Computed values

1. intermetallic CuBe3 (#139): anisotropic Eliashberg theory in PBEsol critical temperature within the anisotropic Migdal–Eliashberg formalism 0.4 K
2. Ca3PdPt2Cd3 (P-62m): r²SCAN cell volume per atom 22.0 Å3/atom
3. monoclinic NiP2 (C2/c): r2SCAN, at 300 K with vibrations equilibrium volume at 300 K (r2SCAN + phonons) 14.78 Å3/atom; vs experimental value: volume 14.50 Å³/atom (diffraction)
4. CHf2In MAX phase: r²SCAN RMS Fermi velocity v_F,rms 7.15 10⁵ m/s